Measurements on SiO2 (P42/mnm) find an optical gap of 8.75 eV (single crystal, 290 K, optical absorption threshold). According to WC, SiO2 (#119) has a calculated Eg^dir of 6.509 eV.
According to DFT-PBEsol, Ba3WO6 (#148) ((0001)-plane biaxial strain: +1.6%, cell clamped out of plane) has a calculated Eg^dir of 3.005 eV.
At the GFN1-xTB (tight binding) level, ordered Hf0.25Ti0.75O2 (#8) (under biaxial strain of -1.2% in the (001) plane) shows a calculated Eg^dir of 2.045 eV.
At the MS2 level, MgLa2WO6 (#148) (remark: doubtful: the gap is so narrow that the bands may be crossed or inverted) shows a calculated Eg^dir of 0.245 eV.
When ZrTiO4 (alloy, Pbcn) is measured, the band gap is 3.65 eV (diffuse reflectance at room temperature). According to DFT-PBEsol, ZrTiO4 (Pc) has a calculated Eg^dir of 2.931 eV.
According to PBE0@PBE, thortveitite-type Cd2As2O7 has a calculated Eg^dir of 4.382 eV.
At the PBE0 level, Li2TiO3 (#71) shows a calculated Eg^dir of 4.613 eV.
Measurements on Cs2AgBiBr6 (Fm-3m) find a smallest direct gap of 2.5 eV (film, optical absorption). According to hybrid DFT (HSE06), Cs2AgBiBr6 double perovskite (under biaxial strain of -1.6% in the (001) plane) has a calculated Eg^dir of 3.308 eV.
In the lab, HfO2 (phase not stated) shows a smallest direct gap of 5.9 eV. According to GW (G₀W₀@PBE), HfO2 (#137) has a calculated Eg^dir of 6.160 eV.
Experimentally, InAs (wurtzite, P63mc) has a band gap of 0.48 eV (nanostructure, 10 K, polarized photocurrent spectroscopy). According to DFT (r2SCAN), wurtzite InAs (P63mc) (on the lattice of InP) has a calculated Eg^dir of 0.716 eV.
According to SCAN, ordered AlP0.8As0.2 (#82) has a calculated Eg^dir of 2.297 eV.
At the HSE06@PBE level, Pb2P2S7 (#5) (under uniaxial strain of +0.5% in the [001] direction) shows a calculated Eg^dir of 2.759 eV.
According to HSEsol, a two-dimensional crystal of InI has a calculated Eg^dir of 2.527 eV.
Measurements on unstrained HgTe (zincblende, F-43m) find a band gap of 0.0 eV (298 K, zero-gap, direct). At the HSE06@PBE level, HgTe (P3221) (-1% biaxial strain in the (0001) plane) shows a calculated Eg^dir of 1.230 eV.
At the DFT-PBEsol level, ordered W0.5Mo0.5O3 (#99) (under biaxial strain of -2.4% in the (001) plane) (remark: doubtful: the gap is so narrow that the bands may be crossed or inverted) shows a calculated Eg^dir of 0.109 eV.
At the DFT-PBEsol level, ordered Si0.5Ge0.5 (#51) shows a calculated Eg^dir of 0.511 eV.
At the HSE06@PBE level, PbHfO2S (#25) (at 16 GPa) shows a calculated Eg^dir of 1.660 eV.
According to PBE+D3, RbLaAu4O8 (#82) has a calculated Eg^dir of 1.607 eV.
According to DFT-PBE, RbBa4Sb3O (#140) has a calculated Eg^dir of 1.050 eV.
According to DFT-PBE, a two-dimensional crystal of ZrSSe (in the unit cell of SnSSe) has a calculated Eg^dir of 0.854 eV.
In experiments on W0.5Mo0.5Se2 (alloy, P63/mmc), the smallest direct gap is 1.56 eV (optical absorption at room temperature). According to AM05, ordered W0.5Mo0.5Se2 (#59) has a calculated Eg^dir of 1.057 eV.
Experiment gives Ga0.25Al0.75N (alloy, wurtzite, P63mc) a band gap of 5.25 eV (film, 300 K, deep-UV photoluminescence). At the PBEsol0 level, ordered Ga0.25Al0.75N (#215) (under +5.4% shear between [001] and [110]) shows a calculated Eg^dir of 4.999 eV.
According to GLLB-SC, Mg2NCl (R-3m) (+4.5% shear strain between [11-20] and [1-100]) has a calculated Eg^dir of 4.686 eV.
At the HSE06@PBE level, RbNaCO3 (P3m1) (-1% uniaxial strain along [0001]) shows a calculated Eg^dir of 4.757 eV.
According to HSE06@PBE, GaAlN2 (P3m1) (-2.25% uniaxial strain along [0001]) has a calculated Eg^dir of 4.086 eV.
At the PBE0@PBE level, Li2BiSbO6 (#146) shows a calculated Eg^dir of 4.134 eV.
At the HSE06@PBE level, In2GaP3 (P3m1) (+2% biaxial strain in the (0001) plane) (remark: doubtful: a single step from semilocal orbitals may not be sound here) shows a calculated Eg^dir of 0.807 eV.
According to HSE06@PBE, cubic perovskite AgTaO3 (in the unit cell of KTaO3) has a calculated Eg^dir of 4.122 eV.
At the GFN1-xTB (tight binding) level, SnGeSi10 (#8) ((010)-plane biaxial strain: -3.6%, cell clamped out of plane) (remark: doubtful: the gap is so narrow that the bands may be crossed or inverted) shows a calculated Eg^dir of 0.209 eV.
According to HSE06@PBE, ordered Al0.25Ga0.75Sb (#215) has a calculated Eg^dir of 0.942 eV.
According to PBE0@PBE, SiS2-type BeBr2 has a calculated Eg^dir of 7.386 eV.
In the lab, Mg0.5Zn0.5O (alloy, P63mc) shows a band gap of 4.5 eV (film). According to PBE+D4, ordered Mg0.5Zn0.5O (#166) has a calculated Eg^dir of 2.625 eV.